First-principles data

HSE06@PBE run on Na3BaLuSe4 (space group P-43m), +0.5% [001] uniaxial strain finished: calculated minimum direct band gap = 3.423 eV
HSE03 run on MgZnGe4O10 (space group Amm2) finished: calculated minimum direct band gap = 3.369 eV
HSE06@PBE run on orthorhombic tridymite (SiO2) (space group C222_1) finished: calculated minimum direct band gap = 7.446 eV [measured: SiO2 (P42/mnm): optical gap = 8.75 eV (single crystal, 290 K, optical absorption threshold)]
PBE0@PBE run on HfPtS2Se2 (space group P3m1) finished: calculated minimum direct band gap = 2.736 eV
r2SCAN meta-GGA run on cubic pyrochlore Pb2Nb2O7 finished: calculated minimum direct band gap = 1.256 eV
r2SCAN meta-GGA run on Mg3Zn4O7 (space group Cm), 52% unlike-species pairs, Cm ordering finished: calculated minimum direct band gap = 2.192 eV
DFT (PBEsol) run on AlBN2 (space group R3m), biaxially strained by -0.5% in the (0001) plane finished: calculated minimum direct band gap = 3.823 eV
LAK run on SnHf3O8 (space group Immm), on the lattice of SnGe3O8 finished: calculated minimum direct band gap = 4.763 eV
PBE0 run on anatase-type ZrO2 (space group I41/amd) finished: calculated minimum direct band gap = 6.499 eV [measured: ZrO2 (monoclinic, P21/c): smallest direct gap = 5.3 eV (electron energy loss spectroscopy)]
HSE06 hybrid DFT run on TiO2 (space group P4_2/mnm), at the lattice parameters of GeO2 finished: calculated minimum direct band gap = 3.510 eV [measured: unstrained TiO2 (rutile, P42/mnm): smallest direct gap = 3.2 eV]
HSE06@PBE run on ordered Ge0.5Si0.5O2 (space group P2_12_12) finished: calculated minimum direct band gap = 5.227 eV
DFT-LDA run on Cs2Cd3N2Se (space group P6/mmm), at the lattice parameters of Cs2Zn3N2Se finished: calculated minimum direct band gap = 1.068 eV